DFT results

compound  symmetry  case  functional  result  measured
delafossite CuAlO2  R-3m  -  a fit to the RPA's screening (on r²SCAN's bands)  inverse screening length 1.40 Å⁻¹  -
L-Ta₃LiO₈  -  -  HSE06 hybrid DFT  volume 11.5 Å3/atom  Ta3LiO8 (C2/c): volume = 11.41 Å³/atom (diffraction)
Ti2Nb3Mo4  P-3m1  (0001) surface  r2SCAN meta-GGA  surface energy 2.41 J/m²  -
NbMo2O6  P42/mnm  -  DFT (PBEsol)  enthalpy of formation -2.17 eV/atom  -